{"formula": "Ba6Gd2Mo3O18", "sg": "R-3", "xc": "r2SCAN", "remark": "the magnetic order is undecided", "maximum local magnetic moment [μB]": 6.80, "Js [T]": 0.38, "energy gain of the FM state over the most stable alternative spin configuration [meV per magnetic atom]": 0.0}
{"formula": "Mn3Al2Si4", "sg": "I4/mmm", "xc": "r2SCAN", "remark": "the magnetic order is undecided", "maximum local magnetic moment [μB]": 1.07, "Js [T]": 0.11, "absolute spin polarisation at the Fermi level [%]": 79, "energy gain of the FM state over the most stable alternative spin configuration [meV per magnetic atom]": 0.5}
{"formula": "Ba3IrO6", "sg": "C2/m", "xc": "r2SCAN", "maximum local magnetic moment [μB]": 1.19, "Js [T]": 0.00, "energy gain of the FM state over the most stable alternative spin configuration [meV per magnetic atom]": -28}
{"formula": "orthorhombic FeIr5", "sg": "Cmmm", "xc": "r2SCAN", "maximum local magnetic moment [μB]": 3.23, "Js [T]": 0.00, "absolute spin polarisation at the Fermi level [%]": 0.00, "energy gain of the FM state over the most stable alternative spin configuration [meV per magnetic atom]": -76}
{"formula": "monoclinic CoCrB2O6", "sg": "C2/c", "xc": "r²SCAN+U", "remark": "the magnetic order is undecided", "maximum local magnetic moment [μB]": 2.39, "Js [T]": 0.42, "energy gain of the FM state over the most stable alternative spin configuration [meV per magnetic atom]": 0.0}
{"formula": "monoclinic LiCr2Te4", "sg": "C2/m", "xc": "r2SCAN", "maximum local magnetic moment [μB]": 3.11, "Js [T]": 0.36, "absolute spin polarisation at the Fermi level [%]": 32, "energy gain of the FM state over the most stable alternative spin configuration [meV per magnetic atom]": 6}
{"formula": "rhombohedral AlCrO3", "sg": "R3c", "xc": "r²SCAN+U", "maximum local magnetic moment [μB]": 2.47, "Js [T]": 0.77, "energy gain of the FM state over the most stable alternative spin configuration [meV per magnetic atom]": 8}
{"formula": "rhombohedral SrBiFeTiO6", "sg": "R3", "xc": "r²SCAN+U", "maximum local magnetic moment [μB]": 3.97, "Js [T]": 0.00, "energy gain of the FM state over the most stable alternative spin configuration [meV per magnetic atom]": -13.2}
{"formula": "melanotekite (Pb2Fe2Si2O9)", "xc": "r²SCAN+U", "maximum local magnetic moment [μB]": 3.99, "Js [T]": 0.00, "energy gain of the FM state over the most stable alternative spin configuration [meV per magnetic atom]": -20}
{"formula": "monoclinic Y6Ga2O", "sg": "P2_1/c", "xc": "r2SCAN", "maximum local magnetic moment [μB]": 0.18, "Js [T]": 0.21, "absolute spin polarisation at the Fermi level [%]": 92}
{"formula": "NiIr2", "sg": "Pnma", "xc": "HSE06", "remark": "the magnetic order is undecided", "maximum local magnetic moment [μB]": 1.10, "Js [T]": 0.51, "energy gain of the FM state over the most stable alternative spin configuration [meV per magnetic atom]": 40}
{"formula": "monoclinic Co3Ni7", "sg": "C2/m", "xc": "r2SCAN", "maximum local magnetic moment [μB]": 2.05, "Js [T]": 1.19, "absolute spin polarisation at the Fermi level [%]": 70, "energy gain of the FM state over the most stable alternative spin configuration [meV per magnetic atom]": 68}
{"formula": "BiVO3", "sg": "P21/c", "xc": "r²SCAN+U", "maximum local magnetic moment [μB]": 1.53, "Js [T]": 0.00, "energy gain of the FM state over the most stable alternative spin configuration [meV per magnetic atom]": -2}
{"formula": "monoclinic BaC", "sg": "C2/m", "xc": "r2SCAN", "maximum local magnetic moment [μB]": 0.05, "Js [T]": 0.00, "absolute spin polarisation at the Fermi level [%]": 0.00}
{"formula": "monoclinic Lu9Cr3Sb4O28", "sg": "P2", "xc": "r²SCAN+U", "remark": "the magnetic order is undecided", "maximum local magnetic moment [μB]": 2.43, "Js [T]": 0.20, "energy gain of the FM state over the most stable alternative spin configuration [meV per magnetic atom]": 0.0}
{"formula": "MnCuAs", "sg": "Pnma", "xc": "r2SCAN", "maximum local magnetic moment [μB]": 4.03, "Js [T]": 0.00, "energy gain of the FM state over the most stable alternative spin configuration [meV per magnetic atom]": -242, "lab value": "ordered moment 4.3 μB (for Mn, give or take 0.2, at 6 K, by neutron diffraction, on a single crystal of Cu₀.₉₈Mn₀.₉₆As)"}
{"formula": "orthorhombic MgCr2O(PO4)2", "sg": "Pnma", "xc": "r²SCAN+U", "remark": "the magnetic order is undecided", "maximum local magnetic moment [μB]": 2.46, "Js [T]": 0.45, "energy gain of the FM state over the most stable alternative spin configuration [meV per magnetic atom]": 0.0}
{"formula": "cubic CsBaSr2", "sg": "Fm-3m", "xc": "r²SCAN+rVV10", "maximum local magnetic moment [μB]": 0.16, "Js [T]": 0.00, "absolute spin polarisation at the Fermi level [%]": 0.00, "energy gain of the FM state over the most stable alternative spin configuration [meV per magnetic atom]": -17}
{"formula": "rhombohedral YCr(BO3)2", "sg": "R-3", "xc": "r²SCAN+U", "remark": "the magnetic order is undecided", "maximum local magnetic moment [μB]": 2.48, "Js [T]": 0.34, "energy gain of the FM state over the most stable alternative spin configuration [meV per magnetic atom]": 0.0}
{"formula": "orthorhombic NbV2Si", "sg": "Ama2", "xc": "r2SCAN", "maximum local magnetic moment [μB]": 0.37, "Js [T]": 0.19, "absolute spin polarisation at the Fermi level [%]": 44, "energy gain of the FM state over the most stable alternative spin configuration [meV per magnetic atom]": 4.3}
{"formula": "rhombohedral Co3Ga3O8", "sg": "R-3m", "xc": "r2SCAN", "maximum local magnetic moment [μB]": 2.76, "Js [T]": 0.00, "energy gain of the FM state over the most stable alternative spin configuration [meV per magnetic atom]": -13}
{"formula": "monoclinic Sm2CuFeO6", "sg": "P2_1/c", "xc": "r²SCAN+U", "remark": "4f moments left out", "maximum local magnetic moment [μB]": 3.78, "Js [T]": 0.31, "energy gain of the FM state over the most stable alternative spin configuration [meV per magnetic atom]": -135}
{"formula": "monoclinic Lu7ThV5Re2OsB32", "sg": "Pm", "xc": "HSE06", "remark": "the magnetic order is undecided", "maximum local magnetic moment [μB]": 1.21, "Js [T]": 0.00}
{"formula": "Ni4CoO8", "sg": "R-3m", "xc": "r²SCAN+U", "maximum local magnetic moment [μB]": 2.60, "Js [T]": 0.09, "energy gain of the FM state over the most stable alternative spin configuration [meV per magnetic atom]": -107}